First-principles data

* ZrZn₂Ga (P4/mmm, no. 123): DFT-PBEsol elastic Debye temperature 410.1 K
* ordered Hf₀.₅Zr₀.₂₅Ti₀.₂₅O₂ (Cm, no. 8), ε_biax = -3% in the (010) plane, all other strains zero: DFT-r2SCAN calculated smallest direct gap 3.750 eV
* layered hexagonal aluminum nitride (P6₃/mmc, no. 194), initial space group P63/mmc: DFT-PBE mean electronic relative permittivity 4.664, long-wavelength refractive index (mean over directions) 2.160, birefringence (extraordinary less ordinary index) 0.113 [observed: AlN (P63mc): electronic permittivity = 4.6, refractive index = 2.15 (infrared)]
* cubic lanthanum aluminate, ε_biax = +3% in the (110) plane: PET-OMat-S (machine-learned potential) energy relative to the unstrained cell 24.17 meV/atom, mean in-plane stress, positive in tension 11.09 GPa
* NiAs-type rhodium monotelluride, using the RhBi cell parameters: DFT-PBEsol calculated band gap 0.00 eV
* tungsten mononitride (WN) (F-43m, no. 216): PET-OMat-S (machine-learned potential) volume 12.6 Å³ per atom [observed: WN (P-6m2): volume = 10.23 Å³/atom (diffraction)]
* SnGe2SiO8 (Pmmm): DFT-PBE formation energy -1.77 eV per atom
* Ti₃Nb₃C₄ (P-3m1, no. 164), P = 10 GPa: DFT-r2SCAN density of states within about 0.2 eV of the Fermi level 0.401 states/eV per atom
* BIBO (bismuth triborate), uniaxial strain ε = -1.6% along [001]: DFT-PBEsol (remark: without LO-TO splitting) highest zone-center phonon frequency 1458 cm⁻¹ [observed: unstrained BiB3O6 (C2): highest zone-centre phonon = 1484 cm⁻¹ (single crystal, 300 K, polarized infrared reflectivity)]
* MgScGaSnN4 (Pm), +3.6% biaxial strain in the (100) plane: DFT-PBEsol lowest optical phonon at the zone centre (negative if imaginary) 99.84 cm⁻¹
* yttrium indium oxide (YInO₃) (R32, no. 155): DFT-PBE lattice constant a 5.668 Å, lattice constant c 15.18 Å, density 5.936 g/cm³, mean distance to the nearest neighbour 2.200 Å
* TaW₂MoN₄ (P3m1, no. 156): PW91 (remark: doubtful: it includes the strain energy of another functional's geometry) formation energy -0.45 eV per atom
* YLuSi₂O₇ (C2, no. 5), uniaxial strain ε = -0.8% along [001]: DFT-PBEsol volume 12.7 Å³ per atom
* Ti₄Fe₂O (C2/m, no. 12): DFT-PBE (remark: doubtful) formation energy -0.74 eV per atom
* ordered In₀.₅Ga₀.₅As (P3m1, no. 156): DFT-PBEsol volume 25.4 Å³ per atom
* CoNi₂RuSi₄ (Pm, no. 6), P = 6 GPa: DFT (LDA) density of states within about 0.2 eV of the Fermi level 0.474 states/eV per atom, largest spin moment on one atom 0.000 μB